N12-SX gives a 2D sheet of HfZrTi$_{2}$Se$_{8}$ (+1% uniaxial strain in its plane, at right angles to a shortest lattice vector, other dimensions held) a computed bandgap of 0.7 eV.
DFT (PBEsol) gives Pt3SSe3Te2 in Cm (+1% biaxial strain in the (001) plane) a computed bandgap of 0.0 eV.
In the lab, ZrTiO4 (alloy, Pbcn) at ambient pressure shows a band gap of 3.65 eV (diffuse reflectance at room temperature). hybrid DFT (HSE06) predicts that ZrTiO4 in I41md (at 12 GPa) has a computed bandgap of 4.1 eV.
HSE12s predicts that SiSn in #91 has a computed bandgap of 0.4 eV.
hybrid DFT (HSE06) gives Mg2Hf2SbAs in Cmcm a computed bandgap of 0.0 eV.
LAK predicts that Hg$_{2}$BeTe$_{3}$ in #164 has a computed bandgap of 0.0 eV.
hybrid DFT (HSE06) gives Fe5Co2Ni in R3m (+2.4% biaxial strain in the (0001) plane) a computed bandgap of 0.0 eV.
vdW-DF-C09 gives Mg$_{2}$LiCd$_{3}$Cu$_{2}$ in #21 a computed bandgap of 0.0 eV.
GW (G₀W₀@HSE06) gives MgSnO$_{2}$ in #74 (on the lattice of CdSnO2) a computed bandgap of 3.2 eV.
In the lab, unstrained ZnSnP14 (Pnma) shows a band gap of 1.6 eV. optB88-vdW predicts that ZnSnP14 in Pnma (+3% uniaxial strain along [010], other dimensions held) has a computed bandgap of 1.2 eV.
PBEsol+D3(BJ) predicts that Sr$_{2}$Ca$_{2}$AsBiO in #107 has a computed bandgap of 0.8 eV.
PBEsol+D3(BJ) predicts that Al$_{6}$BAs$_{7}$ in #160 has a computed bandgap of 0.5 eV.
DFT (PBEsol) gives Ga4NP3 in P3m1 (+1% uniaxial strain along [1-100]) a computed bandgap of 0.0 eV.
Experiment gives unstrained TiO2 (phase not stated) a band gap of 3.0 eV (298 K). hybrid DFT (HSE06) gives ramsdellite-type titanium(IV) oxide (+2.4% uniaxial strain along [001], other dimensions held) a computed bandgap of 4.1 eV.
HSEsol gives scheelite zirconium orthogermanate (-1.5% biaxial strain in the (001) plane, other dimensions held) a computed bandgap of 5.9 eV.
HSEsol predicts that Zr$_{3}$TiSe$_{8}$ in #166 (at 1 GPa) has a computed bandgap of 0.4 eV.
As measured, unstrained HfO2 (phase not stated) has a band gap of 5.78 eV. MS-PBEl gives hafnium dioxide in #60 (+1.5% uniaxial strain along [001]) a computed bandgap of 4.9 eV.
Measurements on unstrained IrO2 (rutile, P42/mnm) find a band gap of 0 eV (metallic, no gap). hybrid DFT (HSE06) gives rutile-type iridium(IV) oxide (+2.25% shear strain between [110] and [001]) a computed bandgap of 0.0 eV.
hybrid DFT (HSE06) predicts that Ta$_{2}$IrAl$_{3}$ in #194 (at 8 GPa) has a computed bandgap of 0.0 eV.
HSEsol predicts that La$_{2}$AsN in #166 has a computed bandgap of 0.0 eV.
PBEsol+DMFT gives CoNiAl$_{2}$ in #225 a computed bandgap of 0.0 eV.
DFT (PBEsol) gives Nb$_{2}$VSi$_{2}$ in #127 a computed bandgap of 0.0 eV.
HISS gives AgCu2Sn4 in C2/m a computed bandgap of 0.0 eV.
Measurements on unstrained Ni (Fm-3m) find a band gap of 0 eV (a metal, no gap). OFR2 predicts that fcc nickel (+1.5% biaxial strain in the (110) plane) has a computed bandgap of 0.0 eV.